Simulation summary

## calcium scandium ruthenium oxide (Ca2ScRuO6) (No. 1)
DFT (r2SCAN) results
net magnetic moment: 0.00 μB per atom

## rock-salt vanadium mononitride
DFT (PBE) results
volume: 8.7 Å³ per atom
measured: volume 8.82 Å³/atom (293 K, diffraction)

## BaBe2SbAs (No. 123)
DFT (PBE) results
formation energy: -0.45 eV per atom

## intermetallic CaSn (No. 63)
hybrid DFT (HSE06) results
calculated band gap: 0.00 eV

## lanthanum nickel manganese oxide (La4NiMn3O12) (No. 12)
r2SCAN+rVV10 results
calculated least direct gap: 0.51 eV

## Sc2Co4NiZn3 (R-3m)
DFT (r2SCAN) results
volume: 13.2 Å³ per atom

## Hf2ZrS6 (P-31m)
DFT (PBE) results
volume: 26.5 Å³ per atom

## CaAlBO4 (No. 82)
hybrid DFT (HSE06) results
calculated band gap: 7.25 eV

## silver manganese oxide (AgMnO2) (No. 12)
r2SCAN+U+rVV10 results
formation energy: -1.39 eV per atom

## CsRbBe2V2O8 (No. 164)
r2SCAN+rVV10 results
volume: 14.4 Å³ per atom

## NiMnF4 (P-421m)
hybrid DFT (HSE06) results
volume: 12.2 Å³ per atom

## cesium lutetium fluoride (CsLuF4) (No. 20)
DFT (r2SCAN) results
net magnetic moment: 0.00 μB per atom

## potassium tungsten phosphide (K3WP3) (No. 12)
DFT (PBE) results
density: 2.95 g/cm³
energy above competing phases: 87 meV/atom
cohesive energy: 3.42 eV/atom

## TlCuMnTe2 (I-4m2)
hybrid DFT (HSE06) results
calculated band gap: 1.07 eV

## calcium titanium oxide (Ca2TiO4) (No. 14), (011) face
DFT (r2SCAN) results
surface energy: 0.93 J/m²

## cesium manganese telluride (Cs2MnTe2) (No. 72)
DFT (r2SCAN) results
volume: 44.3 Å³ per atom
measured: volume 43.20 Å³/atom (diffraction)